Calculated properties

At the MS2 level, wurtzite CuH shows a G_iso of 33.9 GPa, a Young's modulus (isotropic average) of 93.0 GPa, an isotropic Poisson's ratio of 0.372, an elastic constant C11 of 166 GPa, an elastic constant C12 of 99.2 GPa and an elastic constant C13 of 98.7 GPa.

According to optB86b-vdW, Pb (Fm-3m) has a G_iso of 12.3 GPa, a Young's modulus (isotropic average) of 33.9 GPa, an isotropic Poisson's ratio of 0.374, an elastic constant C11 of 52.9 GPa, an elastic constant C12 of 40.6 GPa and an elastic constant C13 of 40.6 GPa. In experiments on it, the shear modulus is 5.4 GPa (approximate), the Young's modulus is 16 GPa, the Poisson's ratio is 0.44 (polycrystal, 295 K), the C11 is 46.6 GPa (fcc, 298 K) and the C12 is 42.31 GPa (fcc, single crystal, 296 K, adiabatic).

At the SCAN level, monoclinic Cu2GeS3 shows a G_iso of 37.6 GPa, a Young's modulus (isotropic average) of 98.1 GPa, an isotropic Poisson's ratio of 0.304, an elastic constant C11 of 148 GPa, an elastic constant C12 of 57.3 GPa and an elastic constant C13 of 49.0 GPa.

According to PBE0, coloradoite (HgTe) has a G_iso of 15.7 GPa, a Young's modulus (isotropic average) of 41.9 GPa, an isotropic Poisson's ratio of 0.331, an elastic constant C11 of 53.6 GPa, an elastic constant C12 of 35.2 GPa and an elastic constant C13 of 35.2 GPa. In experiments on HgTe (F-43m), the shear modulus is 14.7 GPa, the Young's modulus is 39.4 GPa (290 K, Hill average from single-crystal stiffnesses), the Poisson's ratio is 0.344 (isotropic average of measured elastic constants), the C11 is 54.8 GPa (zincblende, 290 K) and the C12 is 38.1 GPa (zincblende, 290 K).

According to revPBE, body-centered tetragonal In has a G_iso of 4.12 GPa, a Young's modulus (isotropic average) of 11.9 GPa, an isotropic Poisson's ratio of 0.439, an elastic constant C11 of 41.2 GPa, an elastic constant C12 of 23.8 GPa and an elastic constant C13 of 31.1 GPa. Experiment gives it a shear modulus of 3.68 GPa (A6), a Young's modulus of 11 GPa (face-centered tetragonal, 298 K), a Poisson's ratio of 0.46 (face-centered tetragonal), a C11 of 45.4 GPa (body-centered tetragonal, single crystal, 298 K, adiabatic), a C12 of 40 GPa (single crystal) and a C13 of 41 GPa (tetragonal, In type).

According to HSE06, AlTa2C MAX phase has a G_iso of 129 GPa, a Young's modulus (isotropic average) of 320 GPa, an isotropic Poisson's ratio of 0.241, an elastic constant C11 of 351 GPa, an elastic constant C12 of 134 GPa and an elastic constant C13 of 132 GPa. When it is measured, the shear modulus is 121 GPa (polycrystal, experiment), the Young's modulus is 292 GPa (polycrystal, experiment) and the Poisson's ratio is 0.2 (211 MAX phase).

According to OFR2, RhCeAs (No. 62) has a G_iso of 33.7 GPa, a Young's modulus (isotropic average) of 92.0 GPa, an isotropic Poisson's ratio of 0.366, an elastic constant C11 of 120 GPa, an elastic constant C12 of 62.9 GPa and an elastic constant C13 of 91.3 GPa.

According to r2SCAN+rVV10, spherocobaltite (CoCO3) has a G_iso of 62.8 GPa, a Young's modulus (isotropic average) of 164 GPa, an isotropic Poisson's ratio of 0.307, an elastic constant C11 of 275 GPa, an elastic constant C12 of 123 GPa and an elastic constant C13 of 90.8 GPa.

According to PBE+D3, CrNaSi2O6 (No. 15) has a G_iso of 72.4 GPa, a Young's modulus (isotropic average) of 181 GPa, an isotropic Poisson's ratio of 0.251, an elastic constant C11 of 221 GPa, an elastic constant C12 of 88.4 GPa and an elastic constant C13 of 58.0 GPa.

At the revPBE level, CdSb (No. 61) shows a G_iso of 16.6 GPa, a Young's modulus (isotropic average) of 43.0 GPa, an isotropic Poisson's ratio of 0.294, an elastic constant C11 of 50.1 GPa, an elastic constant C12 of 26.8 GPa and an elastic constant C13 of 22.1 GPa.

At the HSE06+D3 level, rock-salt PbTe shows a G_iso of 30.4 GPa, a Young's modulus (isotropic average) of 75.3 GPa, an isotropic Poisson's ratio of 0.239, an elastic constant C11 of 142 GPa, an elastic constant C12 of 1.1 GPa and an elastic constant C13 of 1.1 GPa. Experiment gives it a shear modulus of 21.1 GPa (300 K, ultrasonic pulse-echo), a Young's modulus of 54.1 GPa (300 K, ultrasonic pulse-echo), a Poisson's ratio of 0.28 (300 K, from measured sound speeds, ultrasonic pulse-echo), a C11 of 105.3 GPa (altaite, 298 K) and a C12 of 7.68 GPa (rock salt, single crystal).

At the PBE+D3 level, Mo shows a G_iso of 130 GPa, a Young's modulus (isotropic average) of 337 GPa, an isotropic Poisson's ratio of 0.299, an elastic constant C11 of 496 GPa, an elastic constant C12 of 170 GPa and an elastic constant C13 of 170 GPa. When it is measured, the shear modulus is 121 GPa (bcc), the Young's modulus is 324 GPa (bcc), the Poisson's ratio is 0.3 (bcc, 298 K), the C11 is 455 GPa (single crystal) and the C12 is 176 GPa (single crystal, 293 K, ultrasonic).